First-principles data

LAK gives Ir2ZnGa2 intermetallic [I4/mmm] a calculated electronic band gap of 0.00 eV.
WC predicts that α-quartz SiO2 [P3_221] has a total energy with respect to the C2 structure of -59.66 meV/atom.
PBE gives cubic ZrO2 a volume per atom of 11.1 A^3/atom. When ZrO2 (Fm-3m) is measured, the volume is 11.34 Å³/atom (diffraction).
PBE predicts that tetragonal BaTiO3 (remark: without LO-TO splitting) has a highest-frequency Γ mode without LO–TO splitting of 558 cm^-1. Experimentally, it has a highest zone-centre phonon of 519 cm⁻¹ (polycrystal, Raman).
PBE+D3 predicts that GaB5N4P2 [Amm2] (at 4.5 GPa) has an average electron effective mass of 0.19 m0.
AM05 gives SiC [R-3m] a frequency of the lowest Γ-point optical mode (negative values denote imaginary frequencies) of 192.9 cm^-1.
r²SCAN gives cobalt vanadium silicide (Co3V2Si4) [P-3m1] (remark: doubtful: it includes the strain energy of another functional's geometry) a formation enthalpy of -0.27 eV atom⁻¹.
PET-OMat-S (machine-learned potential) gives KZnSb [P63mc] a volume per atom of 36.3 A^3/atom. Experiment gives KZnSb (P63/mmc) a volume of 31.24 Å³/atom (diffraction).
LDA gives vanadium tungsten nitride (VW2N3) [P-6m2] a formation enthalpy of -0.92 eV atom⁻¹.
HSE06 gives alpha-MnTe [P63/mmc] a max. atomic spin moment ms of 4.459 μB. Experimentally, it has an ordered moment of 5 μB (NiAs type, for Mn).
PBE gives high-temperature clinoenstatite (MgSiO3) [C2/c] (+1% uniaxial strain along [100]) a distance from oxygen to the furthest atom in its first coordination sphere of 1.683 Å and an average transverse strain of -0.299 %.
PBE gives Tm9Mn6CoIn14 intermetallic [Fm-3m] a volume per atom of 23.1 A^3/atom.
PBEsol predicts that CsRbGe2Cl6 [Pm] has a volume per atom of 31.7 A^3/atom.
r²SCAN gives Cd3PBi [Cmme] (at 2 GPa) (remark: doubtful) an electronic density of states near the Fermi level (within about 0.2 eV) of 0.277 states/eV per atom.
r²SCAN predicts that ordered CdS0.5Te0.5 [Cm] has a volume per atom of 30.0 A^3/atom.
rVV10 gives SnF2Br2 [Cmmm] (+1.2% biaxial strain in the (010) plane) (remark: without LO-TO splitting) a highest-frequency Γ mode without LO–TO splitting of 353 cm^-1.
LDA gives ordered Al0.5In0.5N [R-3m] (+0.75% uniaxial strain along [0001]) a low-frequency dielectric constant of 28.0.
PET-MAD-S 1.6 (machine-learned potential) predicts that potassium cadmium chloride (K6CdCl8) [Fm-3m] has a volume per atom of 32.2 A^3/atom.
PBEsol gives LuCrO3 [Pnma] (+2% biaxial strain in the (001) plane) (remark: not the ground state) a magnetic moment of 0.60 μ_B/atom.
PBEsol gives CO2 [P43212] a calculated Eg (direct) of 6.654 eV.
PBE predicts that gallium aluminum arsenide (Ga2Al5As7) [C2] (+3% biaxial strain in the (100) plane, other dimensions held) has a mh* (harmonic average over directions) of 0.155 m0.
PET-MAD-S 1.6 (machine-learned potential) gives barium silver arsenide (BaAg2As2) [I4/mmm] (+3% uniaxial strain along [100]) a volume per atom of 23.8 A^3/atom. In experiments on unstrained BaAg2As2 (I4/mmm), the volume is 23.02 Å³/atom (295 K, diffraction).
PBE gives indium gallium antimonide (In2GaSb3) [P3m1] (-2% uniaxial strain along [0001]) a volume per atom of 34.3 A^3/atom.
PBEsol predicts that MgZn2S2Se [Imm2] has an average electron effective mass of 0.17 m0.
optB88-vdW predicts that AsVSe4 [P-6m2] has a magnetic moment of 0.16 μ_B/atom.
HSE06@PBE predicts that rutile SnO2 [P42/mnm] (+2% biaxial strain in the (001) plane, other dimensions held) has a calculated Eg (direct) of 2.334 eV. As measured, unstrained SnO2 (P42/mnm) has a band gap of 3.6 eV (bulk).
PBE+U gives lanthanum yttrium manganese oxide (La3YMn2O8) [P4mm] a formation enthalpy of -3.25 eV atom⁻¹.
WC gives a freestanding sheet of ZrSSe an electron affinity χ of 5.18 eV.
r²SCAN predicts that GeSi11 [P-4m2] (remark: doubtful) has an average electron effective mass of 0.26 m0.
HSE06 predicts that BaCd2PAs [P4mm] has a calculated electronic band gap of 0.99 eV.
PBEsol gives iron cobalt magnesium carbide (Fe3Co3Mg2C2) [P4mm] (+1% uniaxial strain along [110]) an electronic density of states near the Fermi level (within about 0.2 eV) of 0.729 states/eV per atom, an electron spin polarization in an energy window around EF of -68.68 %, a max. atomic spin moment ms of 1.433 μB, a strain energy per atom of 0.920 meV/atom and a uniaxial stress (+ tensile, − compressive) of 2.660 GPa.
r²SCAN gives WPI [P-6m2] an electronic density of states near the Fermi level (within about 0.2 eV) of 0.567 states/eV per atom.